1. Ag2SO4 (space group Fd-3m): r2SCAN ΔHf -0.94 eV/atom [measured: Ag2SO4 (Fddd): formation enthalpy = -716 kJ/mol (298.15 K, evaluated thermochemical table)]
2. C6Te2F12 (space group P21/c, monoclinic), (100) facet: r2SCAN specific surface energy 0.03 J m-2
3. MgZnO2 (space group P3m1, trigonal): r²SCAN with independent particles and HSE06's gap, at long wavelengths static birefringence Δn (IPA) 0.001, index of refraction n(λ → ∞) at the independent-particle level 1.77
4. Sr3B2N4 (space group Pm-3m, cubic): r²SCAN+rVV10 V/N 16.3 Å^3/atom